Computed values

According to HSE06, FeB-type lanthanum monosilicide (Pnma, #62) has a net magnetic moment of 0.00 μB per atom.
At the optB88-vdW level, rock-salt tin(II) telluride shows a computed least direct gap of 0.13 eV. In the lab, SnTe (Fm-3m) shows a band gap of 0.3 eV (rock-salt, 0 K, direct).
According to RPBE, KVO₃ (potassium metavanadate) (Pbcm, #57) has a lattice constant a of 5.564 Å, a lattice constant b of 11.495 Å and a lattice constant c of 5.824 Å. Experiment gives it a = 5.176, b = 10.794, c = 5.68 Å (diffraction, on the paper's own axes).
According to GGA-PBE, MgO (Fm-3m) has a formation energy of -2.68 eV per atom. As measured, MgO (Fm-3m) has a formation enthalpy of -146 kcal/mol (rock salt).
According to HSEsol, zinc-blende cadmium telluride has a volume of 34.0 Å³ per atom. Experiment gives it a volume of 34.01 Å³/atom (diffraction).
At the r²SCAN0 level, alpha-nickel(II) sulfide (P6₃/mmc, #194) shows a computed least direct gap of 4.12 eV.
According to LDA, rock-salt NbC (Fm-3m) (remark: the same as its TO mode, since it is a metal in this method) has a LO phonon at Γ of 551 cm⁻¹.
According to vdW-DF2, alpha-tin monoxide has a computed least direct gap of 1.91 eV. In the lab, it shows a smallest direct gap of 2.27 eV.
According to GGA-PBE, MnP-type PdGe (Pnma) has a volume of 16.6 Å³ per atom. Experiment gives PdGe (Pnma) a volume of 15.75 Å³/atom (diffraction).
At the r²SCAN+rVV10 with independent particles and HSE06's gap level, HgIn₂Te₄ (I4̄2m, #121) (on the r2SCAN+rVV10 structure) shows an electronic permittivity of 9.63. Experiment gives it an electronic permittivity of 8.57 (defect stannite, single crystal, in the basal plane, 300 K, infrared reflectivity).
At the vdW-DF-cx level, HoAu₂ (I4/mmm, #139) shows a lattice constant a of 3.666 Å and a lattice constant c of 8.919 Å. In experiments on it, a = 3.676, c = 8.934 Å (CaC2 type).
At the PBE+D3 level, Tl₂CeP₂S₇ (P2₁/c, #14) (remark: D3 may have made this false) shows a spin moment of Ce of 0.95 μB.
According to vdW-DF3-opt2, Heusler Pd2ZrAl (Fm-3m) has a lattice constant a of 6.419 Å. Experiment gives it a = 6.394 Å (polycrystal, powder X-ray diffraction).
At the PBEsol-1/2 level, BaSrTi₂O₆ (BST50) (Fm3̄m, #225) (on the r2SCAN structure) shows a computed band gap of 3.39 eV. When Ba0.5Sr0.5TiO3 (alloy, Pm-3m) is measured, the optical gap is 3.2 eV (film, spin-coated at 8000 rpm on Si(100), annealed 850 C, reflectance Tauc plot).
At the RPBE level, DyCuGe (P6₃mc, #186) shows a formation energy of -0.67 eV per atom.
At the GGA-PBE level, NbF5 (C2/m) (remark: it relaxed far from the starting structure) shows a formation energy of -3.12 eV per atom. Experiment gives NbF5 (C2/m) a formation enthalpy of -1814 kJ/mol (MoF5 type).
At the HSE06 level, HgIn₂Se₄ (mercury indium selenide) (I4̄, #82) shows a formation energy of -0.58 eV per atom.
At the r²SCAN+rVV10 level, CeB₆ (cerium hexaboride) (Pm3̄m, #221) shows a spin moment of Ce of 0.93 μB. Experimentally, it has an ordered moment of 0.7 μB (CaB6 type, for Ce, 1.3 K).
At the GGA-PBEsol level, PdPb₂ (I4/mcm, #140) shows a longitudinal speed of sound of 2.96 km/s, a transverse speed of sound of 1.32 km/s and a Debye temperature of 156 K. When it is measured, the Debye temperature is 152 K (calorimetric, low-temperature specific heat).
According to optB88-vdW, 211 MAX phase Nb₂AlC has an elastic constant C33 of 289 GPa, an elastic constant C44 of 137 GPa and an elastic constant C66 of 108 GPa.
According to B3LYP, double perovskite Cs2NaFeCl6 (Fm-3m) (remark: in its own antiferromagnetic order) has a net magnetic moment of 0.00 μB per atom.
According to AM05, EuZn₂P₂ (P3̄m1, #164) has a net magnetic moment of 1.40 μB per atom. As measured, it has a saturation moment per atom of 1.4 μB (trigonal anti-La2O3 (CaAl2Si2) type, single crystal, in a saturating field, magnetisation versus field).
At the HSE06+D3 level, Y₅Sn₃ (P6₃/mcm, #193) shows a volume of 27.0 Å³ per atom. Experiment gives it a volume of 28.03 Å³/atom (diffraction).
According to HSE06+D3, chalcopyrite silver thiogallate (I4̄2d, #122) has a lattice constant a of 5.701 Å and a lattice constant c of 10.267 Å. In the lab, it shows a = 5.754, c = 10.295 Å (diffraction).